When SnWO5 [Pm] (external pressure of 8 GPa) is calculated with GLLB-SC, the calculated band gap is 1.89 eV.

When tetragonal zirconia (uniaxially strained by +0.5% along [110]) is calculated with PET-OMat-S (machine-learned potential), the lowest optical phonon at the zone centre (negative if imaginary) is 88.00 cm⁻¹.

When TiTaNbC3 [I4mm] (uniaxially strained by +0.5% along [110]) is calculated with r²SCAN, the lattice constant a is 3.144 Å, the lattice constant c is 13.27 Å, the density is 9.059 g/cm³, the mean distance to the nearest neighbour is 2.173 Å, the shortest distance from C to its first shell of neighbours is 2.159 Å and the longest distance from C to its first shell of neighbours is 2.295 Å.

We ran PET-OMat-S+D3(BJ) (machine-learned potential) on NaMg4LaBi4 [P2/m] and found that its volume is 29.8 Å³/atom.

We ran GGA-PBEsol on SrHfCO [P3m1] and found that its volume is 18.3 Å³/atom.

When ordered BiSbSe1.5Te1.5 [Cm] is calculated with PBE+D3(BJ), the volume is 29.8 Å³/atom.

When CsCl-type cobalt monosilicide [Pm-3m] (+1.2% (111) biaxial strain) is calculated with DFT-LDA, the volume is 10.3 Å³/atom.

We ran PBE+D4 on CsCl-type cesium auride (uniaxially strained by +2.4% along [001]) and found that its volume is 40.6 Å³/atom. As measured, unstrained CsAu (Pm-3m) has a volume of 38.60 Å³/atom (293 K, diffraction).